Computed values

NaMgAs in R-3m, #166 by DFT-HSE06 => computed min. direct gap 1.74 eV
Cs2NaGaAs2 in Ibam by HSEsol => computed min. direct gap 1.78 eV, density ρ 4.60 g/cm^3
ordered Hf0.6Ti0.4CoAs in R3m, #160 by DFT-r2SCAN => computed min. direct gap 1.49 eV
LuMgGaO4 in R3m, #160 by DFT-HSE06 => computed min. direct gap 4.73 eV
CsCrI3 in C2/c, #15 by r2SCAN+rVV10 => computed min. direct gap 0.69 eV
LiGeBO4 in I-4 by DFT-HSE06 => computed min. direct gap 7.06 eV
NaRaAs in P-62m, #189 by r2SCAN+rVV10 => computed min. direct gap 0.80 eV
Ba2LuBiO6 in R-3, #148 by DFT-HSE06 => computed min. direct gap 3.52 eV
double perovskite Sr2CrMoO6 in Fm-3m, #225 by DFT-HSE06 => computed min. direct gap 1.15 eV, density ρ 5.82 g/cm^3
Cr2O3 in R-3c, #167 by r2SCAN+U => computed min. direct gap 3.10 eV [expt.: Cr2O3 (corundum, R-3c): smallest direct gap 3.2 eV (film, 300 K, UV-Vis-IR absorption)]
Ca3Bi2 in P-3m1, #164 by r2SCAN+rVV10 => computed min. direct gap 1.08 eV
Hg2GeSe4 in I-4 by DFT-HSE06 => computed min. direct gap 1.26 eV [expt.: band gap 1.17 eV (powder, UV-vis diffuse reflectance)]
SrZnO2 in Pnma, #62 by DFT-HSE06 => computed min. direct gap 3.85 eV [expt.: SrZnO2 (Pnma): band gap 3.95 eV (nanostructure, optical absorption edge)]
BaSiO3 in Cmc21 by PBE0 => computed min. direct gap 6.50 eV, density ρ 4.36 g/cm^3, decomposition energy ΔE_d (compound minus competing phases) 32 meV atom⁻¹ [expt.: BaSiO3 (P212121): density 4.4 g/cm³]
RbAgMn3Se4 in Cmm2, #35 by r2SCAN+rVV10 => computed min. direct gap 1.66 eV
NaBa4B3N6 in Im-3m, #229 by DFT-HSE06 => computed min. direct gap 3.73 eV